DFT results

CaSn2Sb2 (space group P-3m1) was studied in PBEsol, where its density equals 5.591 g/cm³, its mean distance to the nearest neighbour equals 3.076 Å, its lattice constant a equals 5.255 Å, its lattice constant c equals 6.471 Å and its mean distance from the Sn site to its 4 nearest neighbours equals 3.044 Å.
Within PBEsol, Pb3Ti2S7 (space group I4/mmm) is found to have a density of 5.961 g/cm³, a mean distance to the nearest neighbour of 2.518 Å, a lattice constant a of 4.638 Å, a lattice constant c of 24.39 Å and a mean distance from the Ti site to its 6 nearest neighbours of 2.363 Å.
kesterite-type copper magnesium tin sulfide was studied in PBE, where its density equals 3.902 g/cm³, its mean distance to the nearest neighbour equals 2.361 Å, its lattice constant a equals 5.513 Å, its lattice constant c equals 11.16 Å and its mean distance from the Mg site to its 4 nearest neighbours equals 2.464 Å.
ordered CdS0.6Se0.4 (space group R3m) was studied in r²SCAN, where its density equals 5.056 g/cm³, its mean distance to the nearest neighbour equals 2.576 Å, its lattice constant a equals 4.233 Å, its lattice constant c equals 51.83 Å and its mean distance from the Cd site to its 4 nearest neighbours equals 2.593 Å.
K2PdCl4 (potassium tetrachloropalladate(II)) (space group P4/mmm) was studied in PBE, where its density equals 2.510 g/cm³, its mean distance to the nearest neighbour equals 2.605 Å, its lattice constant a equals 7.158 Å and its mean distance from the K site to its 8 nearest neighbours equals 3.300 Å. In the lab, it shows a density of 2.67 g/cm³ (298 K) and a = 7.04, c = 4.1 Å (tetragonal).
ordered Mg0.375Zn0.625Se0.25Te0.75 (space group R3m) was studied in LDA, where its density equals 5.032 g/cm³, its mean distance to the nearest neighbour equals 2.567 Å, its lattice constant a equals 4.244 Å, its lattice constant c equals 83.98 Å and its mean distance from the Zn site to its 4 nearest neighbours equals 2.571 Å.
1T-platinum diselenide (space group P-3m1) was studied in PBE+D3(BJ), where its density equals 9.883 g/cm³, its mean distance to the nearest neighbour equals 2.526 Å, its lattice constant a equals 3.773 Å, its lattice constant c equals 4.812 Å and its mean distance from the Pt site to its 6 nearest neighbours equals 2.526 Å. Experiment gives it a density of 9.53 g/cm³ and a = 3.728, c = 5.081 Å (Cd(OH)2 type, 293 K, X-ray powder diffraction).
ordered Ba0.5Sr0.5NbO3 (space group Fm-3m) was studied in PBEsol, where its density equals 6.328 g/cm³, its mean distance to the nearest neighbour equals 2.193 Å, its lattice constant a equals 8.102 Å and its mean distance from the Nb site to its 6 nearest neighbours equals 2.026 Å.
Within PBE, RuPdGeSi (space group P4mm) is found to have a density of 8.868 g/cm³, a mean distance to the nearest neighbour of 2.570 Å, a lattice constant a of 2.958 Å, a lattice constant c of 6.596 Å and a mean distance from the Pd site to its 13 nearest neighbours of 2.819 Å.
Within rev-vdW-DF2, InBNSb (space group P3m1) is found to have a density of 6.450 g/cm³, a mean distance to the nearest neighbour of 2.162 Å, a lattice constant a of 3.109 Å, a lattice constant c of 16.08 Å and a mean distance from the Sb site to its 3 nearest neighbours of 2.265 Å.
Within PBEsol, LiCrS2 (space group P-3m1) (remark: not the ground state) is found to have a density of 3.358 g/cm³, a mean distance to the nearest neighbour of 2.434 Å, a lattice constant a of 3.454 Å, a lattice constant c of 5.889 Å and a mean distance from the Li site to its 6 nearest neighbours of 2.579 Å. Measurements on it find a density of 3.26 g/cm³ (ordered NiAs type, X-ray density, X-ray diffraction) and a = 3.464, c = 6.037 Å (filled CdI2 type, 293 K).
Within PBEsol, CuAl2-type Ta2Ni is found to have a density of 15.30 g/cm³, a mean distance to the nearest neighbour of 2.543 Å, a lattice constant a of 6.162 Å, a lattice constant c of 4.809 Å and a mean distance from the Ta site to its 15 nearest neighbours of 2.966 Å. In experiments on it, a = 6.197, c = 4.86 Å (diffraction).
CsTlF3 (space group Pm-3m) was studied in PBE, where its density equals 5.981 g/cm³, its mean distance to the nearest neighbour equals 2.590 Å, its lattice constant a equals 4.784 Å and its mean distance from the F site to its 2 nearest neighbours equals 2.392 Å.
GaLu3O6 (space group R3) was studied in PBEsol, where its density equals 9.416 g/cm³, its mean distance to the nearest neighbour equals 2.067 Å, its lattice constant a equals 5.435 Å and its lattice constant c equals 14.28 Å.
NbZr3O8 (space group R-3m) was studied in PBEsol, where its density equals 6.429 g/cm³, its mean distance to the nearest neighbour equals 2.167 Å, its lattice constant a equals 3.563 Å, its lattice constant c equals 34.86 Å and its mean distance from the Nb site to its 8 nearest neighbours equals 2.151 Å.
Within PBEsol, ferberite (FeWO4) (space group P2/c) (spins alternating (001) planes) is found to have a density of 7.832 g/cm³ and a mean distance to the nearest neighbour of 1.894 Å. Experimentally, FeWO4 (ferberite, P2/c) has a density of 7.51 g/cm³.
CoCO3 (space group R-3c) (spins alternating (10-10) planes) was studied in PBE, where its density equals 4.146 g/cm³ and its mean distance to the nearest neighbour equals 1.463 Å. In experiments on CoCO3 (R-3c), the density is 4.13 g/cm³ (given as relative density).
Within rev-vdW-DF2, NbPC (space group R-3m) is found to have a density of 5.750 g/cm³, a mean distance to the nearest neighbour of 2.279 Å, a lattice constant a of 2.766 Å, a lattice constant c of 35.55 Å and a mean distance from the Nb site to its 15 nearest neighbours of 2.729 Å.
ordered Mg0.25Hg0.75Te (space group Cm) was studied in PBEsol, where its density equals 6.851 g/cm³, its mean distance to the nearest neighbour equals 2.809 Å, its lattice constant a equals 17.03 Å, its lattice constant b equals 4.604 Å, its lattice constant c equals 7.944 Å and its β of the conventional cell equals 117.8 °.
Within PBE, Sn2TiNbO6 (space group P4/mmm) is found to have a density of 6.101 g/cm³, a mean distance to the nearest neighbour of 2.140 Å, a lattice constant a of 4.011 Å, a lattice constant c of 8.022 Å and a mean distance from the Ti site to its 6 nearest neighbours of 1.999 Å.
Within PBEsol, In2Al5As5Sb2 (space group R3m) is found to have a density of 4.500 g/cm³, a mean distance to the nearest neighbour of 2.531 Å, a lattice constant a of 4.169 Å, a lattice constant c of 72.29 Å and a mean distance from the In site to its 4 nearest neighbours of 2.707 Å.
Pt2CuZn (space group Fm-3m) was studied in PBEsol, where its density equals 15.94 g/cm³, its mean distance to the nearest neighbour equals 2.599 Å, its lattice constant a equals 6.003 Å and its mean distance from the Zn site to its 8 nearest neighbours equals 2.599 Å.
KSrBr3 (space group P4/mbm) was studied in PBE, where its density equals 3.045 g/cm³, its mean distance to the nearest neighbour equals 3.129 Å, its lattice constant a equals 8.162 Å, its lattice constant c equals 5.999 Å and its mean distance from the Br site to its 2 nearest neighbours equals 3.029 Å.
sulvanite-type Cu3TaS4 (space group P-43m) was studied in PBE, where its density equals 4.847 g/cm³, its mean distance to the nearest neighbour equals 2.341 Å, its lattice constant a equals 5.553 Å and its mean distance from the Ta site to its 4 nearest neighbours equals 2.318 Å. When Cu3TaS4 (P-43m) is measured, a = 5.504 Å (powder).